hexagonal BN, +1.2% biaxial strain in the (0001) plane by rev-vdW-DF2 -> volume per atom 9.2 Å³/atom; vs expt.: unstrained BN (P63/mmc): volume = 9.04 Å³/atom (diffraction)